Computed values

Q: What does HSE06 give for orthorhombic molybdenum monophosphide (space group Cmcm) (remark: without LO-TO splitting)?
A: The highest-frequency Γ mode without LO–TO splitting is 455 1/cm.
In the lab, MoP (P-6m2) shows a highest zone-centre phonon of 409 cm⁻¹ (single crystal, Raman at room temperature).

Task: estimate the MACE-MPA-0 (machine-learned potential) result for GaBPSb (space group I212121) (remark: without LO-TO splitting).
Answer: highest-frequency Γ mode without LO–TO splitting 443 1/cm

Task: estimate the PBEsol result for Ti2MoCN2 (space group I4/mmm) (remark: without LO-TO splitting).
Answer: highest-frequency Γ mode without LO–TO splitting 634 1/cm

Q: What does PBEsol give for rhombohedral In2Au3As5 (space group R3m) (remark: without LO-TO splitting)?
A: The highest-frequency Γ mode without LO–TO splitting is 208 1/cm.